Within SCAN, CdCrSi [C2, no. 5] is found to have a magnetization M of 0.51 μB/atom.

Within r2SCAN meta-GGA, Fe5B2Si [I4/mcm, no. 140] is found to have a magnetization M of 1.41 μB/atom. In the lab, Fe5B2Si (I4/mcm) shows a saturation moment per atom of 1.133 μB (tetragonal Cr5B3 type, ceramic, 5 K, SQUID magnetometry).

Within DFT (PBE), CrFeO3 [R3c] (-1% biaxial strain in the (0001) plane) is found to have a magnetization M of 0.00 μB/atom.

Within PBE+U, cubic perovskite RbMnF3 (on the lattice of KMnF3) is found to have a magnetization M of 0.00 μB/atom.

Within DFT (PBE), a nanosheet of VHfS2Se2 is found to have a magnetization M of 0.18 μB/atom.

La2RuAlO6 [R-3] was studied in r2SCAN meta-GGA, where its magnetization M equals 0.10 μB/atom.

Within DFT-LDA, Pb2TiTaO6 [P4/mmm, no. 123] (+0.8% uniaxial strain along [110]) (remark: doubtful) is found to have a magnetization M of 0.00 μB/atom.

Within DFT (PBE), Ni2GaGe3 [C2221, no. 20] is found to have a magnetization M of 0.00 μB/atom.

SrFe2Al2O7 [C2/c, no. 15] was studied in PBE+U, where its magnetization M equals 0.00 μB/atom.

L12 Fe3Pt was studied in revPBE, where its magnetization M equals 2.15 μB/atom. Experiment gives it a saturation moment per atom of 2.2 μB (Cu3Au (L1_2) type, ordered, extrapolated to 0 K, magnetization).

In2FeF4 [I4/mmm] was studied in DFT (PBEsol), where its magnetization M equals 0.57 μB/atom.

MnFe2Si [Fm-3m, no. 225] (+2.4% uniaxial strain along [111]) was studied in DFT (PBE), where its magnetization M equals 0.75 μB/atom. As measured, unstrained MnFe2Si (Fm-3m) has a saturation moment per atom of 0.4625 μB (2 K, spontaneous magnetization).